According to HSE06, C1b MnRhSb has a net magnetic moment μ of 1.33 μB per atom. As measured, it has a saturation moment per atom of 1.21 μB (C1_b half-Heusler).
According to PBEsol, CdVO3 in Pnma, No. 62 has a net magnetic moment μ of 0.20 μB per atom. When it is measured, the net moment is 0.2 μB/atom (roughly, at 2 K, by SQUID magnetometry, on a polycrystal).
At the PBEsol level, the (11-20) surface of Ru2CoNi2Al3 in R3m (10.2 Å film) shows a net magnetic moment μ of 0.31 μB per atom.
According to r2SCAN, a (100)-oriented BaUTe4 surface in C2/m, No. 12 (12.3 Å thick film) has a net magnetic moment μ of 0.43 μB per atom.